Calculated properties

L12 Mn<sub>3</sub>Ge by DFT (r2SCAN) => elastic constant C<sub>12</sub> 82.42 GPa, elastic constant C<sub>44</sub> 103.8 GPa, largest on-site spin moment 3.193 Bohr magnetons, ν (Hill average) 0.225, polycrystalline P-wave velocity 5.539 km s⁻¹, transverse acoustic velocity v<sub>T</sub> in polycrystalline form 3.299 km s⁻¹ [expt.: ordered moment 0.87 μB (powder, for Mn, saturation magnetisation per Mn)]
TiCo<sub>3</sub> in No. 139 by DFT (PBEsol) => elastic constant C<sub>12</sub> 180.2 GPa, elastic constant C<sub>13</sub> 181.3 GPa, elastic constant C<sub>33</sub> 254.8 GPa, elastic constant C<sub>44</sub> 121.2 GPa, largest on-site spin moment 1.171 Bohr magnetons, ν (Hill average) 0.329
TiRhCoTl in F-43m by DFT (r2SCAN) => elastic constant C<sub>12</sub> 139.5 GPa, elastic constant C<sub>44</sub> 72.93 GPa, largest on-site spin moment 1.495 Bohr magnetons, ν (Hill average) 0.351, polycrystalline P-wave velocity 4.569 km s⁻¹, transverse acoustic velocity v<sub>T</sub> in polycrystalline form 2.187 km s⁻¹
neptunium monosulfide (NpS) in No. 225 by DFT (PBEsol) => elastic constant C<sub>12</sub> 5.49 GPa, elastic constant C<sub>44</sub> 23.14 GPa, largest on-site spin moment 3.268 Bohr magnetons, ν (Hill average) 0.280, polycrystalline P-wave velocity 3.980 km s⁻¹, transverse acoustic velocity v<sub>T</sub> in polycrystalline form 2.200 km s⁻¹ [expt.: ordered moment 0.9 μB (for Np, 4.2 K)]
AlB2-type chromium diboride by DFT (r2SCAN) => elastic constant C<sub>12</sub> 135.4 GPa, elastic constant C<sub>13</sub> 102.2 GPa, elastic constant C<sub>33</sub> 397.3 GPa, elastic constant C<sub>44</sub> 168.9 GPa, largest on-site spin moment 2.169 Bohr magnetons, ν (Hill average) 0.188 [expt.: C12 117.3 GPa (single crystal, 300 K, rectangular parallelepiped resonance), C13 119.7 GPa (single crystal, 300 K, rectangular parallelepiped resonance), C33 343.3 GPa (single crystal, 300 K, rectangular parallelepiped resonance), C44 143.1 GPa (single crystal, 300 K, rectangular parallelepiped resonance), ordered moment 0.5 μB (hexagonal C32 (AlB2-type), single crystal, for Cr, neutron scattering), Poisson's ratio 0.207 (300 K, Hill average of measured elastic constants)]
V<sub>2</sub>Fe in No. 139, in the V<sub>2</sub>Ru lattice by DFT (r2SCAN) (remark: doubtful) => elastic constant C<sub>12</sub> 58.18 GPa, elastic constant C<sub>13</sub> 71.85 GPa, elastic constant C<sub>33</sub> 245.6 GPa, elastic constant C<sub>44</sub> 93.13 GPa, largest on-site spin moment 2.276 Bohr magnetons, ν (Hill average) 0.220
VAu in No. 123 by DFT (r2SCAN) (remark: doubtful) => elastic constant C<sub>12</sub> 128.8 GPa
ZrPd2Co in P4/mmm by DFT (PBEsol) => elastic constant C<sub>12</sub> 151.9 GPa, elastic constant C<sub>13</sub> 141.7 GPa, elastic constant C<sub>33</sub> 310.3 GPa, elastic constant C<sub>44</sub> 112.7 GPa, largest on-site spin moment 0.821 Bohr magnetons, magnetocrystalline anisotropy K per atom (K > 0 for an easy axis) -0.027 meV/atom
VRuCoAl in No. 99 by DFT (r2SCAN) => elastic constant C<sub>12</sub> 142.4 GPa, elastic constant C<sub>13</sub> 143.8 GPa, elastic constant C<sub>33</sub> 322.8 GPa, elastic constant C<sub>44</sub> 121.6 GPa, largest on-site spin moment 1.094 Bohr magnetons, ν (Hill average) 0.264
CoCu<sub>3</sub> in No. 221 by DFT (r2SCAN) => elastic constant C<sub>12</sub> 137.2 GPa, elastic constant C<sub>44</sub> 92.93 GPa, largest on-site spin moment 1.791 Bohr magnetons, ν (Hill average) 0.327, polycrystalline P-wave velocity 5.228 km s⁻¹, transverse acoustic velocity v<sub>T</sub> in polycrystalline form 2.654 km s⁻¹
RuCoCuAl in No. 99 by DFT (PBEsol) => elastic constant C<sub>12</sub> 181.8 GPa, elastic constant C<sub>13</sub> 180.5 GPa, elastic constant C<sub>33</sub> 271.8 GPa, elastic constant C<sub>44</sub> 151.1 GPa, largest on-site spin moment 1.063 Bohr magnetons, ν (Hill average) 0.319
AgZn<sub>5</sub> in No. 189 by DFT-LDA (remark: doubtful) => elastic constant C<sub>12</sub> 78.15 GPa